With a Pourbaix diagram (r²SCAN, with tabulated energies of ions and oxides), we obtain for Mg5N8Ta3 (R-3m) a dissolved plus gaseous atom fraction on an O- and H-free basis (pH = 0, E = 0 V) of 81 %, a V(O-containing solid products)/V(parent) at pH 0, E = 0 V of 0.8 and a ΔG_pbx (pH 0, 0 V) of 1.70 eV per atom.